Computed values

We ran DFT (PBE) on GaAlN₂ (R3m, rhombohedral) (under uniaxial strain of -0.5% in the [1-100] direction) and found that its calculated minimum direct band gap is 2.497 eV.
Measurements on SiO2 (P42/mnm) at ambient pressure find an optical gap of 8.75 eV (single crystal, 290 K, optical absorption threshold). We ran DFT (PBE) on stishovite (SiO2) (P42/mnm) (at 8 GPa) and found that its calculated E_gap is 5.67 eV.